With r2SCAN, we obtain for SnPb5SeTe5 (Pm, monoclinic) a volume of 33.8 A^3/atom. Calculations on the (110) face of pyrite-type GeN2 (Pa-3, cubic) (5.0-Å-thick slab) with r2SCAN yield an average nearest-neighbour interatomic distance of 1.544 Å, a film thickness (nucleus to nucleus) of 4.665 Å and a minimum interatomic distance of 1.250 Å. Calculations on indium(III) telluride (R-3c, rhombohedral) with PBEsol yield a ΔHf of -0.20 eV/atom. Measurements on In2Te3 (F-43m) find a formation enthalpy of -47.4 kcal/mol (298 K, combustion calorimetry). Calculations on the (100) face of cadmium zinc sulfide Cd2Zn3S5 (C2, monoclinic) (17.6-Å-thick slab) with HISS yield an ionisation energy of 6.64 eV. Calculations on the (110) face of Sc-Ru-Cu compound Sc8RuCu2 (C2/m, monoclinic) (13.4-Å-thick slab) with r2SCAN yield a vacuum work function of 3.17 eV. With PBE0, we obtain for O-site S in Ca3SiO (Imma, orthorhombic) (site fraction 1/6) a calculated largest spacing between adjacent energy levels near the Fermi level of 1.373 eV and a calculated gap between the highest occupied and lowest unoccupied levels of 1.373 eV. Experiment gives undoped Ca3SiO (Imma) a band gap of 0.87 eV (powder, diffuse reflectance). Calculations on the Mn-Fe-Co-Ni compound MnFe2Co3Ni6 (P2/m, monoclinic) with PBEsol yield a unit-cell parameter a of 4.937 Å, a b of 3.477 Å and a c of 7.787 Å. With GAM, we obtain for the (110) face of β-RbCrCl3 (12.0-Å-thick slab) (remark: not the ground state) a net magnetization of 0.80 μB per atom. Calculations on the sodium mercury lead antimonide NaHgPbSb (F-43m, cubic) with HSE06 yield a ΔHf of -0.18 eV/atom. Calculations on a neutral Bi vacancy defect in lanthanum thallium bismuth selenide LaTl2BiSe4 (P2/m, monoclinic) (periodic cell with 32 atoms) with PBEsol (remark: doubtful: the moment doesn't fit the electron count, so bands are partly filled on this k-mesh) yield a calculated largest spacing between adjacent energy levels near the Fermi level of 0.515 eV and a calculated gap between the highest occupied and lowest unoccupied levels of 0.000 eV. With PBEsol, we obtain for the neutral Ca self-interstitial in Ca-La-Pd compound CaLa2Pd2 (P4/mbm, tetragonal) (periodic cell with 30 atoms) a DOS within ~0.4 eV of EF of 0.871 states/eV per atom. With r2SCAN+rVV10, we obtain for Cu-site vanadium in delafossite LaCuO2 (site fraction 1/8) a total magnetic moment per cell of 2 μB.